Relaxed structures from a DFT study of interstitial Si in CdTe (F-43m)

They can include metastable forms and reference structures, such as a clean host or a free molecule. Learned potentials proposed many of the starting structures, and made any amorphous part.

A periodic cell (Cd27SiTe27), relaxed in HSE06:
55
Lattice="9.7754 0 -9.7754 0 9.7754 -9.7754 9.7754 9.7754 0" pbc="T T T"
Cd 13.026 13.024 -19.494
Cd 16.303 16.307 -19.49
Te 11.408 11.349 -17.899
Te 14.676 14.641 -17.892
Te 17.969 17.96 -17.924
Cd 6.609 9.834 -16.292
Cd 9.771 12.982 -16.281
Cd 13.046 16.29 -16.279
Cd 9.756 6.757 -16.127
Te 18.024 14.601 -14.77
Te 14.685 11.26 -14.743
Te 11.391 14.641 -14.679
Te 14.703 17.964 -14.732
Te 8.184 11.403 -14.568
Te 11.438 8.204 -14.46
Cd 6.77 6.67 -13.288
Cd 13.08 12.949 -13.18
Cd 16.363 9.89 -12.896
Cd 6.597 13.037 -12.877
Cd 19.424 12.988 -12.895
Cd 9.847 9.919 -12.848
Te 15.017 14.543 -11.957
Te 11.173 18.201 -11.72
Te 11.408 4.834 -11.382
Te 8.205 8.136 -11.383
Te 14.694 8.152 -11.352
Te 4.91 11.363 -11.325
Te 11.517 11.533 -11.278
Te 8.243 14.673 -11.282
Te 17.707 11.616 -11.199
Cd 12.83 16.187 -11.051
Cd 9.796 6.467 -9.752
Cd 19.437 9.942 -9.835
Cd 6.447 9.609 -9.745
Cd 13.047 9.746 -9.714
Cd 9.869 13.102 -9.572
Cd 5.803 3.919 -9.301
Si 3.748 5.529 -8.862
Te 8.115 11.313 -8.174
Te 8.16 4.872 -8.105
Te 4.775 7.881 -8.079
Te 11.389 8.114 -8.122
Te 14.616 11.363 -8.041
Te 11.368 14.589 -7.63
Cd 3.211 9.664 -6.519
Cd 9.756 9.746 -6.497
Cd 6.518 12.977 -6.518
Cd 6.587 6.482 -6.42
Cd 3.322 3.072 -6.219
Te 4.956 4.835 -4.767
Te 8.077 8.197 -4.845
Te 11.278 11.351 -4.775
Cd 3.366 0.094 -3.34
Cd 9.684 6.491 -3.346
Cd 3.315 6.477 -3.167

A periodic cell (Cd27SiTe27, charge -1, net moment 1 μB), relaxed in HSE06:
55
Lattice="9.7754 0 -9.7754 0 9.7754 -9.7754 9.7754 9.7754 0" pbc="T T T"
Te 14.735 14.659 -17.966
Te 11.466 11.438 -17.922
Te 17.687 17.978 -17.686
Cd 9.82 13.016 -16.267
Cd 13.145 16.277 -16.28
Cd 6.32 9.736 -16.014
Te 14.731 11.271 -14.791
Te 17.986 14.675 -14.838
Te 11.428 8.106 -14.737
Te 8.16 11.386 -14.661
Te 11.523 14.557 -14.706
Te 14.544 17.871 -14.461
Cd 9.817 9.754 -13.074
Cd 13.147 12.912 -13.108
Cd 16.37 16.222 -13.126
Cd 9.984 16.312 -13.084
Cd 6.505 12.995 -13.034
Si 12.13 17.483 -11.95
Te 17.939 11.476 -11.56
Te 11.457 4.914 -11.45
Te 8.178 8.102 -11.46
Te 14.943 14.374 -11.538
Te 8.165 14.614 -11.518
Te 14.733 8.12 -11.431
Te 4.86 11.381 -11.438
Te 11.465 11.354 -11.446
Te 10.177 17.486 -10.36
Cd 13.315 16.163 -10.133
Cd 9.832 13.075 -9.852
Cd 9.832 6.544 -9.799
Cd 6.519 9.748 -9.839
Cd 13.101 9.764 -9.795
Cd 6.658 16.298 -9.808
Cd 6.643 3.156 -9.696
Cd 9.412 0.382 -9.502
Te 4.939 8.026 -8.257
Te 8.198 11.372 -8.257
Te 11.551 14.678 -8.308
Te 8.234 4.867 -8.153
Te 11.484 8.115 -8.15
Te 14.72 11.347 -8.118
Cd 9.865 16.316 -6.734
Cd 3.298 9.662 -6.645
Cd 9.812 9.784 -6.578
Cd 6.565 12.976 -6.593
Cd 13.078 13.089 -6.627
Cd 6.582 6.522 -6.539
Te 11.395 11.503 -5.008
Te 4.938 4.869 -4.936
Te 8.26 8.097 -4.927
Cd 0.04 3.38 -3.359
Cd 3.327 6.537 -3.323
Cd 6.592 9.71 -3.316
Cd 12.698 9.928 -3.14
Cd 3.312 3.3 -0.034

A periodic cell (Cd27SiTe27, charge -2), relaxed in HSE06:
55
Lattice="9.7754 0 -9.7754 0 9.7754 -9.7754 9.7754 9.7754 0" pbc="T T T"
Te 14.887 14.77 -18.057
Te 11.498 11.428 -18.023
Te 17.411 18.072 -17.409
Cd 9.768 12.919 -16.376
Cd 13.197 16.219 -16.335
Te 11.556 14.405 -14.881
Te 18.093 14.799 -14.931
Te 11.458 8.119 -14.802
Te 14.821 11.292 -14.838
Te 8.108 11.344 -14.693
Te 14.293 17.8 -14.283
Cd 13.158 12.871 -13.167
Cd 19.538 13.185 -13.179
Cd 10.175 16.225 -13.215
Cd 16.365 16.214 -13.222
Cd 9.797 9.715 -13.128
Cd 6.569 13.031 -13.043
Si 11.823 17.487 -11.788
Te 14.909 14.389 -11.59
Te 8.306 14.586 -11.589
Te 11.463 4.918 -11.478
Te 8.155 8.088 -11.487
Te 14.791 8.108 -11.457
Te 11.492 11.283 -11.503
Te 17.995 11.43 -11.524
Te 4.92 11.442 -11.405
Cd 13.252 16.177 -10.184
Te 10.02 17.507 -9.984
Cd 9.889 13.014 -9.879
Cd 7.01 16.499 -9.924
Cd 13.157 3.401 -9.779
Cd 9.824 6.532 -9.824
Cd 13.118 9.711 -9.808
Cd 6.544 9.756 -9.814
Cd 16.373 12.914 -9.764
Cd 9.187 0.394 -9.224
Te 4.927 8.018 -8.291
Te 11.637 14.548 -8.311
Te 8.195 4.845 -8.201
Te 11.482 8.088 -8.154
Te 8.244 11.365 -8.234
Te 14.687 11.335 -8.118
Cd 10.021 16.561 -7.108
Cd 3.333 9.719 -6.672
Cd 6.567 6.539 -6.571
Cd 6.629 13.076 -6.607
Cd 9.832 9.761 -6.528
Cd 13.062 13.004 -6.537
Cd 5.988 0.015 -5.994
Te 4.952 4.858 -4.944
Te 8.281 8.024 -4.932
Te 11.417 11.428 -4.887
Cd 3.34 6.544 -3.347
Cd 6.646 9.709 -3.344
Cd 2.783 0.191 -2.741

A periodic cell (Cd27SiTe27, charge +4), relaxed in DD-RSH-CAM with forces of up to 0.11 eV/Å left:
55
Lattice="9.7754 0 -9.7754 0 9.7754 -9.7754 9.7754 9.7754 0" pbc="T T T"
Te 11.248 11.362 -18.074
Te 18.094 18.178 -18.094
Te 14.654 14.71 -17.921
Cd 13.038 9.867 -16.285
Cd 16.291 13.114 -16.289
Cd 9.906 6.547 -16.104
Te 8.196 11.434 -14.66
Te 14.666 11.497 -14.662
Te 11.409 14.713 -14.672
Te 17.92 14.71 -14.654
Te 14.658 17.906 -14.661
Te 11.441 8.278 -14.638
Cd 9.858 3.372 -13.035
Cd 6.553 6.582 -12.999
Cd 13.022 6.611 -13.02
Cd 9.772 9.816 -12.972
Cd 16.296 9.866 -13.035
Cd 13.041 13.116 -13.036
Te 8.106 14.639 -11.451
Te 11.4 4.987 -11.402
Te 8.148 8.193 -11.4
Te 14.643 8.274 -11.443
Te 4.886 11.433 -11.353
Te 11.444 11.45 -11.445
Te 14.675 14.709 -11.406
Te 18.077 11.364 -11.251
Te 11.229 18.173 -11.227
Cd 13.03 3.373 -9.852
Cd 16.112 6.547 -9.901
Si 9.774 0.161 -9.775
Cd 9.77 6.607 -9.776
Cd 6.573 9.814 -9.775
Cd 12.973 9.81 -9.776
Cd 9.78 12.874 -9.775
Cd 9.766 16.152 -9.769
Cd 6.518 3.368 -9.695
Cd 3.447 6.544 -9.646
Te 11.395 8.19 -8.155
Te 14.657 11.427 -8.198
Te 8.146 4.984 -8.148
Te 4.908 8.275 -8.106
Te 8.108 11.451 -8.113
Te 11.444 14.64 -8.106
Cd 12.999 6.584 -6.555
Cd 9.769 9.808 -6.578
Cd 9.698 3.377 -6.514
Cd 6.523 6.602 -6.526
Cd 6.366 0.201 -6.364
Cd 3.403 3.165 -6.37
Te 4.881 4.991 -4.886
Te 8.105 8.267 -4.911
Te 11.348 11.426 -4.895
Cd 3.401 0.2 -3.402
Cd 6.37 3.172 -3.401
Cd 9.661 6.558 -3.435

A periodic cell (Cd27SiTe27, charge +3, net moment 1 μB), relaxed in DD-RSH-CAM:
55
Lattice="9.7754 0 -9.7754 0 9.7754 -9.7754 9.7754 9.7754 0" pbc="T T T"
Te 11.274 11.413 -18.051
Te 17.985 18.058 -17.976
Te 14.637 14.691 -17.916
Cd 13.012 9.881 -16.312
Cd 16.28 13.105 -16.281
Cd 9.824 6.571 -16.126
Te 11.434 8.259 -14.654
Te 8.188 11.438 -14.662
Te 14.662 11.466 -14.666
Te 11.412 14.691 -14.689
Te 14.659 17.907 -14.663
Te 17.91 14.694 -14.643
Cd 9.836 3.366 -13.024
Cd 6.551 6.58 -13
Cd 13.03 6.62 -13.023
Cd 9.781 9.817 -12.987
Cd 16.317 9.888 -13.012
Cd 13.047 13.104 -13.047
Te 11.409 4.989 -11.411
Te 8.15 8.201 -11.397
Te 14.662 8.259 -11.434
Te 4.884 11.436 -11.361
Te 11.435 11.455 -11.435
Te 8.109 14.674 -11.445
Te 14.687 14.691 -11.416
Te 18.038 11.439 -11.286
Te 11.351 18.054 -11.334
Si 9.764 0.136 -9.784
Cd 13.014 3.359 -9.834
Cd 9.772 6.596 -9.775
Cd 16.133 6.573 -9.816
Cd 6.56 9.817 -9.766
Cd 12.99 9.813 -9.782
Cd 9.78 12.923 -9.774
Cd 9.771 16.23 -9.77
Cd 6.527 3.363 -9.713
Cd 3.428 6.567 -9.727
Te 11.395 8.198 -8.156
Te 14.661 11.433 -8.189
Te 8.138 4.988 -8.139
Te 4.894 8.257 -8.113
Te 8.116 11.457 -8.118
Te 11.443 14.674 -8.107
Cd 13 6.579 -6.552
Cd 9.766 9.813 -6.562
Cd 9.716 3.36 -6.533
Cd 6.524 6.617 -6.518
Cd 6.388 0.171 -6.384
Cd 3.387 3.183 -6.385
Te 4.884 4.988 -4.886
Te 8.117 8.257 -4.889
Te 11.357 11.432 -4.889
Cd 3.38 0.167 -3.381
Cd 6.389 3.19 -3.382
Cd 9.74 6.577 -3.416

A periodic cell (Cd27SiTe27, charge +2), relaxed in DD-RSH-CAM:
55
Lattice="9.7754 0 -9.7754 0 9.7754 -9.7754 9.7754 9.7754 0" pbc="T T T"
Te 11.437 11.406 -17.914
Te 14.69 14.628 -17.949
Te 17.92 17.894 -17.923
Cd 9.795 6.528 -16.276
Cd 13.026 9.76 -16.268
Te 11.41 8.131 -14.658
Te 14.689 11.375 -14.686
Te 17.941 14.635 -14.691
Te 14.655 17.888 -14.667
Te 8.152 11.406 -14.63
Te 11.446 14.67 -14.619
Cd 9.794 3.28 -13.033
Cd 6.681 6.523 -13.041
Cd 9.797 9.757 -13.041
Cd 16.274 9.754 -13.025
Cd 13.041 12.858 -13.021
Si 13.039 16.33 -13.026
Te 11.407 4.88 -11.412
Te 14.655 8.129 -11.414
Te 8.161 8.168 -11.381
Te 4.912 11.41 -11.384
Te 11.378 11.372 -11.374
Te 17.912 11.406 -11.437
Te 8.127 14.632 -11.38
Te 14.629 14.676 -11.44
Te 11.406 17.893 -11.415
Cd 9.8 6.519 -9.802
Cd 16.277 6.53 -9.796
Cd 6.533 9.795 -9.759
Cd 13.043 9.752 -9.792
Cd 9.769 13.032 -9.764
Cd 9.687 0.094 -9.689
Cd 6.597 3.19 -9.694
Cd 3.257 6.528 -9.611
Te 11.382 8.159 -8.162
Te 14.63 11.405 -8.154
Te 8.146 4.932 -8.144
Te 4.913 8.169 -8.126
Te 8.15 11.403 -8.143
Te 11.383 14.638 -8.129
Cd 13.039 6.506 -6.681
Cd 6.603 0.093 -6.603
Cd 9.698 3.192 -6.591
Cd 3.261 3.283 -6.499
Cd 6.494 6.52 -6.489
Cd 9.767 9.786 -6.528
Cd 6.525 13.029 -6.524
Te 4.884 4.881 -4.885
Te 8.131 8.163 -4.909
Te 11.38 11.415 -4.915
Cd 3.261 0.158 -3.266
Cd 6.498 3.281 -3.26
Cd 3.259 6.511 -3.261
Cd 9.617 6.514 -3.255
Cd 3.255 3.277 -0.024

A periodic cell (Cd27SiTe27, charge +1, net moment 1 μB), relaxed in DD-RSH-CAM:
55
Lattice="9.7754 0 -9.7754 0 9.7754 -9.7754 9.7754 9.7754 0" pbc="T T T"
Cd 9.826 9.813 -19.511
Te 14.626 14.751 -17.949
Te 17.947 17.959 -17.898
Te 11.485 11.422 -17.835
Cd 12.914 9.65 -15.969
Te 17.697 14.439 -14.886
Te 8.139 11.424 -14.651
Te 11.246 7.97 -14.611
Te 14.611 11.345 -14.551
Te 11.439 14.691 -14.618
Te 14.675 17.964 -14.626
Cd 16.267 16.153 -13.182
Cd 3.285 9.81 -12.968
Cd 9.784 9.81 -13.04
Cd 16.33 9.782 -12.95
Cd 6.587 13.113 -13.02
Cd 13.037 13.08 -12.956
Cd 9.798 16.319 -13.005
Te 8.19 7.986 -11.575
Te 11.253 4.911 -11.55
Te 14.654 8.138 -11.393
Te 11.415 11.386 -11.402
Te 17.952 11.423 -11.353
Te 8.19 14.694 -11.356
Te 14.685 14.692 -11.358
Te 11.421 17.957 -11.374
Te 4.931 11.442 -11.299
Cd 6.852 9.7 -9.928
Cd 12.88 3.561 -9.82
Cd 9.778 6.533 -9.761
Cd 3.274 6.578 -9.765
Cd 16.334 6.586 -9.77
Cd 13.045 9.786 -9.759
Cd 9.872 13.086 -9.774
Cd 6.523 3.273 -9.743
Si 4.447 10.917 -8.609
Te 11.415 8.133 -8.155
Te 8.276 11.355 -8.198
Te 8.152 4.908 -8.123
Te 4.921 8.251 -8.133
Te 14.664 11.408 -8.139
Te 11.46 14.699 -8.121
Cd 6.222 12.705 -6.819
Cd 6.514 0.025 -6.51
Cd 3.288 3.273 -6.499
Cd 6.596 6.566 -6.452
Cd 13.035 6.585 -6.463
Cd 9.865 9.779 -6.477
Cd 9.629 16.153 -6.539
Cd 9.765 3.331 -6.438
Te 4.922 4.909 -4.884
Te 8.193 8.199 -4.842
Te 11.452 11.426 -4.848
Cd 9.628 13.025 -3.397
Cd 3.287 6.513 -3.241

A periodic cell (Cd27SiTe27), relaxed in DD-RSH-CAM:
55
Lattice="9.7754 0 -9.7754 0 9.7754 -9.7754 9.7754 9.7754 0" pbc="T T T"
Cd 13.025 13.024 -19.495
Cd 16.303 16.306 -19.492
Te 11.409 11.347 -17.899
Te 14.677 14.641 -17.892
Te 17.971 17.96 -17.93
Cd 6.613 9.832 -16.294
Cd 9.773 12.979 -16.28
Cd 13.045 16.288 -16.279
Cd 9.758 6.763 -16.126
Te 18.03 14.596 -14.774
Te 14.687 11.252 -14.745
Te 11.391 14.642 -14.675
Te 14.702 17.965 -14.732
Te 8.183 11.403 -14.566
Te 11.44 8.209 -14.455
Cd 6.776 6.671 -13.291
Cd 13.083 12.944 -13.182
Cd 16.366 9.897 -12.889
Cd 6.598 13.038 -12.874
Cd 19.417 12.985 -12.888
Cd 9.848 9.922 -12.843
Te 15.027 14.539 -11.96
Te 11.166 18.209 -11.717
Te 11.408 4.832 -11.385
Te 8.205 8.139 -11.38
Te 14.696 8.153 -11.355
Te 4.912 11.364 -11.321
Te 11.519 11.541 -11.274
Te 8.248 14.673 -11.278
Te 17.688 11.634 -11.18
Cd 12.832 16.186 -11.062
Cd 9.797 6.465 -9.755
Cd 19.43 9.95 -9.837
Cd 6.442 9.603 -9.74
Cd 13.046 9.743 -9.717
Cd 9.871 13.105 -9.565
Cd 5.814 3.907 -9.305
Si 3.747 5.519 -8.86
Te 8.113 11.312 -8.179
Te 8.167 4.869 -8.106
Te 4.761 7.871 -8.093
Te 11.388 8.114 -8.123
Te 14.617 11.356 -8.044
Te 11.37 14.598 -7.625
Cd 3.211 9.659 -6.524
Cd 9.754 9.747 -6.499
Cd 6.518 12.975 -6.518
Cd 6.584 6.482 -6.427
Cd 3.323 3.072 -6.221
Te 4.959 4.836 -4.768
Te 8.071 8.202 -4.845
Te 11.272 11.354 -4.773
Cd 3.365 0.096 -3.338
Cd 9.68 6.494 -3.347
Cd 3.316 6.476 -3.168

A periodic cell (Cd27SiTe27, charge -1, net moment 1 μB), relaxed in DD-RSH-CAM:
55
Lattice="9.7754 0 -9.7754 0 9.7754 -9.7754 9.7754 9.7754 0" pbc="T T T"
Te 14.739 14.665 -17.967
Te 11.469 11.438 -17.925
Te 17.681 17.983 -17.68
Cd 9.823 13.016 -16.267
Cd 13.148 16.278 -16.277
Cd 6.311 9.738 -16.004
Te 14.73 11.268 -14.793
Te 17.987 14.683 -14.846
Te 11.425 8.105 -14.737
Te 8.163 11.387 -14.664
Te 11.524 14.561 -14.703
Te 14.532 17.876 -14.446
Cd 9.817 9.753 -13.075
Cd 13.147 12.909 -13.108
Cd 16.369 16.224 -13.128
Cd 9.973 16.308 -13.084
Cd 6.502 12.989 -13.037
Si 12.133 17.482 -11.947
Te 17.945 11.475 -11.566
Te 8.178 8.102 -11.46
Te 14.949 14.368 -11.541
Te 8.163 14.609 -11.522
Te 11.458 4.916 -11.45
Te 14.734 8.119 -11.429
Te 4.858 11.38 -11.437
Te 11.464 11.354 -11.445
Te 10.184 17.477 -10.353
Cd 13.317 16.15 -10.124
Cd 9.832 13.075 -9.853
Cd 9.832 6.544 -9.799
Cd 6.517 9.745 -9.84
Cd 13.1 9.763 -9.795
Cd 6.667 16.301 -9.81
Cd 6.649 3.152 -9.696
Cd 9.406 0.378 -9.496
Te 4.938 8.025 -8.256
Te 8.197 11.373 -8.259
Te 11.555 14.673 -8.308
Te 8.237 4.868 -8.153
Te 11.485 8.115 -8.148
Te 14.723 11.344 -8.119
Cd 9.868 16.319 -6.745
Cd 3.295 9.659 -6.646
Cd 9.811 9.783 -6.581
Cd 6.564 12.976 -6.592
Cd 13.085 13.087 -6.628
Cd 6.582 6.522 -6.539
Te 11.388 11.513 -5.018
Te 4.939 4.871 -4.935
Te 8.259 8.099 -4.928
Cd 0.038 3.386 -3.361
Cd 3.327 6.538 -3.323
Cd 6.592 9.709 -3.315
Cd 12.69 9.941 -3.145
Cd 3.314 3.302 -0.033

A periodic cell (Cd27SiTe27, charge -2), relaxed in DD-RSH-CAM:
55
Lattice="9.7754 0 -9.7754 0 9.7754 -9.7754 9.7754 9.7754 0" pbc="T T T"
Te 14.898 14.781 -18.064
Te 11.501 11.426 -18.034
Te 17.4 18.069 -17.395
Cd 9.77 12.915 -16.38
Cd 13.204 16.224 -16.334
Te 11.561 14.403 -14.889
Te 18.101 14.811 -14.943
Te 11.455 8.116 -14.803
Te 14.824 11.293 -14.84
Te 8.109 11.342 -14.699
Te 14.271 17.804 -14.26
Cd 13.157 12.869 -13.167
Cd 19.536 13.19 -13.184
Cd 10.167 16.216 -13.217
Cd 16.365 16.22 -13.23
Cd 9.796 9.713 -13.129
Cd 6.569 13.029 -13.048
Si 11.82 17.486 -11.786
Te 14.917 14.388 -11.598
Te 8.307 14.582 -11.593
Te 11.463 4.918 -11.478
Te 8.153 8.087 -11.487
Te 14.793 8.105 -11.454
Te 11.492 11.281 -11.502
Te 18.005 11.427 -11.527
Te 4.924 11.445 -11.405
Cd 13.254 16.168 -10.178
Te 10.017 17.504 -9.984
Cd 9.89 13.013 -9.879
Cd 7.02 16.5 -9.924
Cd 13.162 3.407 -9.777
Cd 9.825 6.532 -9.825
Cd 13.12 9.709 -9.807
Cd 6.543 9.754 -9.814
Cd 16.376 12.911 -9.767
Cd 9.174 0.392 -9.211
Te 4.925 8.018 -8.29
Te 11.641 14.545 -8.311
Te 8.196 4.846 -8.202
Te 11.482 8.087 -8.152
Te 8.244 11.365 -8.234
Te 14.692 11.333 -8.12
Cd 10.017 16.557 -7.111
Cd 3.331 9.719 -6.673
Cd 6.567 6.539 -6.571
Cd 6.631 13.08 -6.609
Cd 9.832 9.76 -6.528
Cd 13.067 13.002 -6.536
Cd 5.973 0.017 -5.979
Te 4.952 4.861 -4.943
Te 8.28 8.024 -4.93
Te 11.416 11.431 -4.89
Cd 3.339 6.546 -3.346
Cd 6.646 9.708 -3.342
Cd 2.771 0.207 -2.728

A periodic cell (Cd27SiTe27, charge +1, net moment 1 μB), relaxed in HSE06 with forces of up to 0.11 eV/Å left:
55
Lattice="9.7754 0 -9.7754 0 9.7754 -9.7754 9.7754 9.7754 0" pbc="T T T"
Te 11.447 11.373 -17.936
Te 14.672 14.65 -17.926
Te 17.954 17.871 -17.926
Cd 9.846 12.998 -16.294
Cd 13.052 16.291 -16.305
Cd 16.34 19.487 -16.29
Te 11.444 8.104 -14.689
Te 8.194 11.356 -14.7
Te 14.681 11.367 -14.714
Te 17.952 14.636 -14.716
Te 11.409 14.675 -14.675
Te 14.655 17.918 -14.675
Cd 9.809 9.742 -13.061
Cd 13.037 12.994 -13.12
Cd 16.34 16.301 -13.129
Cd 3.284 9.774 -13.044
Cd 6.597 12.955 -13.033
Cd 9.781 16.274 -13.047
Cd 9.649 3.294 -12.899
Cd 16.268 9.919 -12.892
Te 8.191 8.09 -11.452
Te 11.455 11.354 -11.452
Te 14.627 14.71 -11.545
Te 11.254 18.075 -11.455
Te 11.459 4.862 -11.429
Te 14.68 8.1 -11.427
Te 4.904 11.385 -11.418
Te 8.17 14.653 -11.408
Te 17.734 11.612 -11.212
Cd 12.893 16.373 -10.095
Cd 6.593 9.756 -9.861
Cd 9.864 6.524 -9.82
Cd 13.04 9.713 -9.808
Cd 3.288 13.029 -9.776
Cd 9.804 12.951 -9.846
Cd 6.521 16.283 -9.768
Cd 9.634 0.141 -9.744
Cd 6.207 3.587 -9.476
Te 4.913 8.066 -8.198
Te 8.161 11.384 -8.172
Te 8.263 4.939 -8.112
Te 11.416 8.139 -8.139
Te 14.635 11.285 -8.105
Te 11.485 14.608 -8.141
Si 4.395 5.386 -7.681
Cd 0.05 6.502 -6.526
Cd 3.273 9.73 -6.535
Cd 9.8 9.789 -6.549
Cd 6.53 13.028 -6.542
Cd 6.819 6.637 -6.4
Cd 12.98 12.722 -6.371
Te 4.919 4.841 -4.941
Te 8.201 8.31 -4.744
Te 11.267 11.365 -4.742
Cd 3.284 6.498 -3.293

A periodic cell (Cd27SiTe27, charge +1, net moment 1 μB), relaxed in DD-RSH-CAM with forces of up to 0.11 eV/Å left:
55
Lattice="9.7754 0 -9.7754 0 9.7754 -9.7754 9.7754 9.7754 0" pbc="T T T"
Te 11.449 11.37 -17.936
Te 14.672 14.65 -17.925
Te 17.957 17.867 -17.926
Cd 9.848 12.997 -16.296
Cd 13.051 16.291 -16.304
Cd 16.342 19.486 -16.291
Te 11.443 8.103 -14.688
Te 8.194 11.356 -14.701
Te 14.681 11.364 -14.718
Te 17.955 14.636 -14.719
Te 11.409 14.675 -14.674
Te 14.655 17.919 -14.675
Cd 9.808 9.743 -13.06
Cd 13.038 12.992 -13.123
Cd 16.341 16.3 -13.131
Cd 3.284 9.774 -13.043
Cd 6.596 12.956 -13.036
Cd 9.78 16.273 -13.047
Cd 9.643 3.296 -12.894
Cd 16.266 9.925 -12.887
Te 8.191 8.088 -11.453
Te 11.456 11.354 -11.453
Te 14.625 14.711 -11.549
Te 11.244 18.083 -11.457
Te 11.462 4.861 -11.432
Te 14.68 8.097 -11.43
Te 4.905 11.385 -11.418
Te 8.17 14.652 -11.407
Te 17.723 11.623 -11.201
Cd 12.888 16.379 -10.104
Cd 6.591 9.751 -9.861
Cd 9.867 6.522 -9.821
Cd 13.041 9.712 -9.81
Cd 3.288 13.029 -9.777
Cd 9.808 12.952 -9.843
Cd 6.521 16.283 -9.768
Cd 9.629 0.147 -9.742
Cd 6.204 3.591 -9.473
Te 4.912 8.056 -8.2
Te 8.16 11.384 -8.175
Te 8.266 4.941 -8.111
Te 11.416 8.14 -8.139
Te 14.633 11.283 -8.104
Te 11.496 14.605 -8.14
Si 4.394 5.388 -7.677
Cd 0.055 6.498 -6.529
Cd 3.274 9.725 -6.537
Cd 9.8 9.79 -6.55
Cd 6.53 13.028 -6.543
Cd 6.828 6.645 -6.396
Cd 12.974 12.714 -6.366
Te 4.921 4.84 -4.952
Te 8.203 8.319 -4.736
Te 11.259 11.364 -4.734
Cd 3.287 6.495 -3.298

A periodic cell (Cd27SiTe27, charge +1, atomic moments summing to 0.4 μB), relaxed in r2SCAN+rVV10:
55
Lattice="9.7754 0 -9.7754 0 9.7754 -9.7754 9.7754 9.7754 0" pbc="T T T"
Te 14.817 14.489 -17.971
Te 11.374 11.427 -17.925
Te 17.927 17.936 -17.933
Cd 9.782 6.543 -16.297
Cd 13.008 9.79 -16.307
Te 14.603 17.935 -14.758
Te 11.402 8.149 -14.672
Te 8.139 11.424 -14.68
Te 14.607 11.439 -14.689
Te 11.376 14.745 -14.673
Te 17.896 14.7 -14.688
Cd 9.772 9.788 -13.062
Cd 16.245 16.329 -13.071
Cd 9.732 3.332 -13.035
Cd 13.023 6.53 -13.048
Cd 16.191 9.83 -13.032
Cd 13.025 13.091 -13.038
Te 8.116 8.161 -11.457
Te 11.383 11.432 -11.453
Te 17.875 11.432 -11.455
Te 11.354 17.957 -11.489
Te 11.413 4.878 -11.418
Te 14.652 8.126 -11.41
Te 14.645 14.698 -11.434
Te 5.033 11.423 -11.266
Te 8.107 14.508 -11.237
Cd 9.739 6.523 -9.86
Cd 13.034 9.823 -9.858
Cd 9.7 0.082 -9.781
Cd 13.006 3.258 -9.792
Cd 16.284 6.554 -9.768
Cd 16.27 13.06 -9.807
Cd 13.01 16.327 -9.837
Cd 6.667 9.769 -9.636
Cd 9.805 12.894 -9.625
Te 11.454 8.092 -8.274
Te 8.094 4.939 -8.198
Te 4.839 8.167 -8.188
Te 14.627 11.431 -8.198
Te 11.392 14.705 -8.184
Te 8.375 11.179 -7.921
Cd 13.149 6.401 -6.837
Cd 6.533 0.078 -6.6
Cd 3.262 3.33 -6.574
Cd 9.693 3.309 -6.583
Cd 6.426 6.521 -6.558
Cd 6.666 12.893 -6.493
Cd 10.082 9.435 -6.204
Te 4.874 4.875 -4.881
Te 11.435 11.505 -4.867
Te 7.999 8.102 -4.841
Si 11.846 7.651 -4.422
Cd 6.515 3.28 -3.271
Cd 3.405 0.296 -3.224
Cd 9.444 6.453 -3.111
